Calculated properties

Compound; Symmetry; System; Method; Remark; Result; experimental value
La2Pr2O4Se3; Amm2, orthorhombic; -; HSE06 hybrid DFT; -; enthalpy of formation -2.9 eV per atom; -
Li4TiS4; I-4, tetragonal; -; HSE06 hybrid DFT; -; calculated VBM–CBM gap 2.5 eV; -
Ni(pyrazine)2ZrF6; -; -; our DFT code (PBE-D4); -; "pore-limiting diameter 2.96 Å; CO2 binding energy 61.6 kJ mol⁻¹; C2H2 binding energy 60.3 kJ mol⁻¹; magnitude of the Xe adsorption energy 36.6 kJ mol⁻¹"; -
2H-WS2; P6_3/mmc, hexagonal; -; r2SCAN+rVV10; -; "density 7.58 g cm⁻³; ΔE vs. competing phases -916 meV per atom; cohesive energy per atom 5.77 eV per atom"; density 7.5 g/cm³ (hexagonal, 298 K), cohesive energy 5.71 eV per atom (heats of formation)
wurtzite GaAs; P63mc; -; r2SCAN meta-GGA; -; volume 23 Å³/atom; GaAs (F-43m): volume 22.59 Å³/atom (diffraction)
BaPoO3; P2_1/m, monoclinic; -; HSE06 hybrid DFT; -; calculated VBM–CBM gap 2.4 eV; -
LiYS2; P-3m1, trigonal; face: (0 0 1); PET-OMat, on slabs that it relaxed and DFT didn't; -; "Wulff-averaged surface energy from slabs optimized solely with a machine-learned force field 0.42 J m-2; Wulff area fraction of the predominant crystal form, from slabs optimized solely with a machine-learned interatomic potential 44 %; Wulff shape flatness (slabs relaxed with an MLIP only) 1.24; elongation of the equilibrium crystal shape from slabs relaxed only with a machine-learning interatomic potential 1; Wulff shape sphericity from slabs relaxed only with a machine-learned potential 0.87; {001} facet fraction in the Wulff construction (MLIP-relaxed slabs, no DFT relaxation) 4 %"; -
Ir2Be; I4/mcm; (211) surface; DFT (PBE); -; γ_surf 2.1 J m-2; -
LaSi2; P6/mmm, hexagonal; -; DFT (PBE); -; enthalpy of formation -0.6 eV per atom; LaSi2 (I41/amd): formation enthalpy -44.4 kcal/mol (298 K)
LiGaS2; Pna2_1, orthorhombic; -; HSE06 hybrid DFT; -; calculated min. direct gap 4.30 eV; band gap 4.15 eV
CsSbO3; R-3; -; rev-vdW-DF2; -; magnetic moment per atom 0.0 μB per atom; -
chalcopyrite CuAlTe2; -; -; HSE06 hybrid DFT; -; calculated min. direct gap 2.26 eV; band gap 2.06 eV (chalcopyrite, 300 K)
YPt2Pb; P6_3/mmc, hexagonal; (11-20) facet; RPBE; -; "C adsorption energy (RPBE) 2.72 eV; ΔE_ads(CH3) at the RPBE level 0.81 eV; RPBE adsorption energy difference ΔE_C − ΔE_CH3 1.91 eV"; -
H3CO–Si(O)(O)–CH2–Si–F dimers at −1% strain; -; -; DFT (PBE); -; "strain and steric energy penalty 0.70 eV per dimer; ionisation potential 3.95 eV"; -
CsPt2Au; C2/m, monoclinic; -; r2SCAN meta-GGA; -; volume 29 Å³/atom; -
S point defect in the Al44Ga4N48 host; -; -; VASP (PBEsol, Makov-Payne); -; "(+/−) CTL depth -0.160 eV; effective Hubbard U of the defect 0.432 eV"; -
SrLaRh2Si2; P4/nmm, tetragonal; -; r2SCAN+rVV10; -; "density 5.90 g cm⁻³; ΔE vs. competing phases 44 meV per atom; cohesive energy per atom 5.47 eV per atom; density of states at the Fermi energy 0.55 per eV per atom"; -
NdEuNi3As4; P4mm, tetragonal; -; r2SCAN meta-GGA; 4f moments left out; "maximum magnetic moment on an individual atom 6.67 Bohr magnetons; Js 0.00 T; unsigned degree of spin polarisation at EF 0.0 %; energetic preference for ferromagnetism over the lowest-lying alternative ordering -10 meV per magnetic atom"; -
Ba3Ir4Sb4; I-43m; -; r2SCAN+rVV10; -; "maximum magnetic moment on an individual atom 0.34 Bohr magnetons; Js 0.08 T; unsigned degree of spin polarisation at EF 82 %; energetic preference for ferromagnetism over the lowest-lying alternative ordering 13 meV per magnetic atom"; -
Ho2NiBi2; P-4m2, tetragonal; (001) facet; RPBE; -; "C adsorption energy (RPBE) 3.98 eV; ΔE_ads(CH3) at the RPBE level 1.21 eV; RPBE adsorption energy difference ΔE_C − ΔE_CH3 2.78 eV"; -
Au2Be; I4/mmm, tetragonal; (105) facet; DFT (PBE); -; γ_surf 0.9 J m-2; -
NbS2I2; P-1, triclinic; (001) facet; HSE06, with the vacuum from r2SCAN+rVV10; -; "ionization energy (HSE06) 5.97 eV; E_vac − E_CBM (HSE06, most stable face) 3.77 eV"; -
KNiGe; P4/nmm, tetragonal; -; r2SCAN+rVV10; -; "density 4.19 g cm⁻³; ΔE vs. competing phases 82 meV per atom; cohesive energy per atom 3.46 eV per atom; density of states at the Fermi energy 0.34 per eV per atom"; -
sulvanite-type Cu3TaTe4; -; -; r2SCAN+rVV10; -; enthalpy of formation -0.3 eV per atom; -
BaAg2; P6/mmm, hexagonal; -; r2SCAN meta-GGA; -; volume 30 Å³/atom; BaAg2 (Imma): volume 28.16 Å³/atom (diffraction)
LuRhBi; F-43m, cubic; (100) facet; r2SCAN+rVV10; -; E_vac − EF 4.1 eV; -
Cs3NaW2O8; P-3m1, trigonal; -; r2SCAN meta-GGA; -; magnetic moment per atom 0.0 μB per atom; -
Li4SnS4; I222, orthorhombic; -; r2SCAN+rVV10; -; calculated min. direct gap 2.00 eV; Li4SnS4 (orthorhombic, Pnma): band gap 3.54 eV
CuZn3Te4; P-43m, cubic; (110) facet; DFT (PBE); -; γ_surf 0.3 J m-2; -
NaLaGe; Pnma, orthorhombic; -; r2SCAN meta-GGA; -; "density 4.77 g cm⁻³; ΔE vs. competing phases 86 meV per atom; cohesive energy per atom 3.54 eV per atom; density of states at the Fermi energy 0.03 per eV per atom"; -
PdPtCu; P2/m, monoclinic; -; r2SCAN meta-GGA; -; calculated VBM–CBM gap 0.0 eV; -
In2Ti2O7; Fd-3m, cubic; -; HSE06 hybrid DFT; -; calculated VBM–CBM gap 2.0 eV; -